{"compound": "SrBi2O6", "space_group": "P-31m", "system": "at 9 GPa", "method": "r2SCAN meta-GGA", "remark": "without LO-TO splitting", "highest zone-center phonon frequency [cm-1]": 627}
{"compound": "GeTiO4", "space_group": "Cc", "system": "(100) plane strained biaxially by +2%, remaining dimensions unchanged", "method": "r2SCAN meta-GGA", "mean distance to the nearest neighbour [Å]": 1.747, "shortest distance from O to its first shell of neighbours [Å]": 1.734, "longest distance from O to its first shell of neighbours [Å]": 1.805}
{"compound": "LiCuSe", "space_group": "F-43m", "method": "HSE06 hybrid DFT", "density [g/cm³]": 4.963, "mean distance to the nearest neighbour [Å]": 2.532, "lattice constant a [Å]": 5.848, "mean distance from the Se site to its 8 nearest neighbours [Å]": 2.532}
{"compound": "CsBrI2", "space_group": "R-3m", "method": "evGW0@r2SCAN", "calculated smallest direct gap [eV]": 4.035}
{"compound": "ordered PbS0.25Se0.5Te0.25", "space_group": "P2/m", "system": "+1.6% isotropic strain within the (001) plane", "method": "optB88-vdW", "energy relative to the unstrained cell [meV/atom]": 3.264, "mean in-plane stress, positive in tension [GPa]": 1.023}
{"compound": "Ni3ZnC", "space_group": "Pm-3m", "system": "-0.8% isotropic strain within the (001) plane", "method": "SCAN", "density of states within about 0.2 eV of the Fermi level [states/eV per atom]": 0.901}
{"compound": "MnCu2Ga", "space_group": "P4/mmm", "method": "r2SCAN-L", "remark": "not the ground state; doubtful: it includes the strain energy of another functional's geometry", "formation energy [eV/atom]": -0.07}
{"compound": "Hf6NiGe2", "space_group": "P-62m", "system": "+0.5% uniaxial strain along [0001]", "method": "r2SCAN meta-GGA", "volume [Å³/atom]": 19.0}
{"compound": "CuF3", "space_group": "C2/m", "method": "r2SCAN+D3(BJ)", "volume [Å³/atom]": 12.0}
{"compound": "ordered HgS0.5Se0.25Te0.25", "space_group": "Cm", "method": "MACE-MPA-0 (machine-learned potential)", "volume [Å³/atom]": 30.6}
{"compound": "ordered Sn0.25Si0.25Ge0.5", "space_group": "Pm", "system": "uniaxially strained by +2% along [010]", "method": "r2SCAN+SOC", "volume [Å³/atom]": 25.3}
{"compound": "LiSi", "space_group": "P3m1", "method": "HSE06+D3(BJ)", "remark": "doubtful: it includes the strain energy of another functional's geometry", "formation energy [eV/atom]": -0.12, "lab value": "LiSi (I41/a): formation enthalpy = -37 kJ/mol, or -0.19 eV per atom (at 298 K, from hydrogen sorption equilibria)"}